Calculated properties

Compound  Symmetry  Case  measured  Method  Remark  Result
SrSiN2  P21/c  -  band gap = 4.2 eV (powder, diffuse reflectance)  DD-r²SCANH with spin-orbit coupling  -  calculated VBM–CBM gap 4.94 eV
SrRe$_{2}$O$_{8}$  P$\bar{3}$m1, trigonal  -  -  r2SCAN  -  formation enthalpy -2.17 eV per atom
PtS$_{2}$  P$\bar{3}$m1, trigonal  Co$_{\mathrm{i}}$ center  -  the study of a defect (r²SCAN+rVV10, against HSE06's band edges)  -  mid-gap defect formation energy in the most favourable chemical-potential limit 1.57 eV; interstitial formation energy at mid-gap (elemental reference) 0.65 eV
Dy$_{2}$CuGe$_{4}$O$_{12}$  P$\bar{1}$, triclinic  -  -  HSE06  4f levels left out  calculated VBM–CBM gap 4.29 eV
ZrNiGe2  Cmcm  -  -  r2SCAN  -  V/N 16.0 A^3/atom
CaScO2Cl  C2/m  -  -  r2SCAN  -  magnetic moment per atom 0.00 μB/atom
Ag$_{13}$Ga$_{5}$  Pm, monoclinic  (11$\bar{3}$)-oriented surface  -  r2SCAN  on the AgGa side of (11−3), O next to Ag, H to Ag and Ga  energy barrier for H$_{2}$O dissociation from the molecularly adsorbed state (r²SCAN) 1.19 eV; r2SCAN activation energy for H$_{2}$O dissociation from the gas phase 0.85 eV; H$_{2}$O dissociated-state energy with the fragments next to each other (r2SCAN meta-GGA) 0.41 eV; energy of the H$_{2}$O dissociation transition state with the r2SCAN functional 0.852 eV
LiInTeSe  Cc, monoclinic  -  -  HSE06  -  calculated VBM–CBM gap 2.26 eV
Ni$_{3}$(O$_{2}$)$_{4}$  R$\bar{3}$, rhombohedral  -  -  r2SCAN  -  magnetic moment per atom 0.11 μB/atom
Sr4Zr3TiO12  P21  (10-1) surface  -  r2SCAN  -  surface energy σ 1.32 J/m²
Lu$_{2}$MnCo$_{2}$  Immm, orthorhombic  (013)-oriented surface  -  r2SCAN  -  work function 3.55 eV
TiGeO4  I41md  -  -  r2SCAN  -  bulk elastic modulus 242 GPa